Calculated properties

When ZrGeO4 (I41/a) is calculated with DD-r2SCANH, the calculated smallest direct gap is 6.842 eV.

We ran PET-OMAD-S (machine-learned potential) on ScZnPO (P4/nmm) (remark: without LO-TO splitting) and found that its top optical phonon is 541 cm⁻¹.

When dibarium silicate (I4/mmm) is calculated with DFT-r2SCAN (remark: doubtful: two programs disagree under PBEsol), the lowest optical phonon at the zone centre (negative if imaginary) is -264.2 cm⁻¹.

We ran revTPSS on W2GaC (P63/mmc) (at 1.5 GPa) and found that its density of states within about 0.2 eV of the Fermi level is 0.543 states/eV per atom.

When Sn6STe5 (P-3m1) is calculated with r2SCAN+SOC, the volume is 31 Å³ per atom.

We ran rev-vdW-DF2 on Sn3SiGe4 (Amm2) (+1% biaxial strain in the (100) plane) (remark: without LO-TO splitting) and found that its top optical phonon is 310 cm⁻¹.

We ran WC on Sr2PdPt (R3m) (remark: without LO-TO splitting) and found that its top optical phonon is 209 cm⁻¹.

When nickel metasilicate (R-3) (ε_[0001] = -0.75%, uniaxial) is calculated with DFT-HSE06, the net moment is 0.4 μB per atom.

We ran SevenNet-l3i5 (machine-learned potential) on Ni3CuSn2 (P6/mmm) and found that its energy of formation is -0.1 eV per atom.

When Cu3SbTe2S2 (Cmm2) is calculated with WC (remark: doubtful: it relaxed to a cell whose proportions differ from the given one's by over 8%), the density of states within about 0.4 eV of the Fermi level is 0.438 states/eV per atom and the highest zone-centre vibration of the computed cell is 313.6 cm⁻¹.

When InGa2AlP4 (P-42m) (+0.5% biaxial strain in the (001) plane) is calculated with PET-OMAD-S+D3(BJ) (machine-learned potential), the energy relative to the unstrained cell is 0.341 meV/atom and the mean in-plane stress, positive in tension is 0.519 GPa.

We ran rev-vdW-DF2 on WAg2 (Immm) and found that its energy of formation is 0.8 eV per atom.

We ran Stillinger-Weber (force field) on wurtzite CdSe (P63mc) (+1% biaxial strain in the (10-10) plane) and found that its lowest optical phonon at the zone centre (negative if imaginary) is 73.02 cm⁻¹.

We ran r2SCAN+D3(BJ) on MgPb2I6 (C2/m) (ε_[010] = -3%, uniaxial) and found that its energy relative to the unstrained cell is 3.132 meV/atom and its uniaxial stress, positive in tension is -0.851 GPa.

When LaScInN3 (Imm2) is calculated with PET-OMat-S+D3(BJ) (machine-learned potential) (remark: doubtful: it relaxed to a cell whose proportions differ from the given one's by over 8%; without LO-TO splitting), the top optical phonon is 499 cm⁻¹.

When Cs2BaH4 (I4/mmm) is calculated with PET-MAD-S 1.6+D3(BJ) (machine-learned potential) (remark: without LO-TO splitting), the top optical phonon is 1045 cm⁻¹.

We ran PET-OMat-S (machine-learned potential) on Ga3B2P5 (R3m) and found that its shear modulus (Hill average) is 63.57 GPa, its Young's modulus (Hill average) is 157.0 GPa, its elastic constant C11 is 179.5 GPa, its elastic constant C12 is 51.24 GPa, its elastic constant C13 is 49.52 GPa and its elastic constant C33 is 234.9 GPa.

We ran PBEsol+D3(BJ) on zinc-blende gallium mononitride (F-43m) (+2.4% (110) biaxial strain, out-of-plane dimension fixed) and found that its static permittivity is 11. When unstrained GaN (zincblende, F-43m) is measured, the static permittivity is 9.3.

When tellurium (C2) is calculated with PET-OMAD-S (machine-learned potential), the volume is 32 Å³ per atom. As measured, Te (P3221) has a volume of 33.77 Å³/atom (diffraction).

When RbVCl6 (C2/m) is calculated with PET-OMat-S (machine-learned potential) (remark: doubtful: it relaxed to a cell whose proportions differ from the given one's by over 8%), the volume is 32 Å³ per atom.

We ran DFT (LDA) on Al7As2Sb5 (R3m) (remark: doubtful: it includes the strain energy of another functional's geometry) and found that its energy of formation is -0.2 eV per atom.

When half-Heusler ZrPdSn (+2% (111) biaxial strain, out-of-plane dimension fixed) is calculated with PET-MAD-S 1.6 (machine-learned potential), the lowest optical phonon at the zone centre (negative if imaginary) is 160.1 cm⁻¹.

When CdCN2 (R-3m) is calculated with AM05, the calculated band gap is 2.2 eV.

When WAl2 (Cmcm) is calculated with DFT-HSE06, the energy of formation is -0.1 eV per atom.